DFT results

TlPbI3 (space group Cmcm) | r2SCAN-L | lattice parameter along the a axis: 4.673 angstrom | length of lattice vector b: 15.243 angstrom | c: 11.939 angstrom; vs experiment: a = 4.622, b = 14.871, c = 11.814 Å (295 K, powder X-ray diffraction, on the paper's own axes)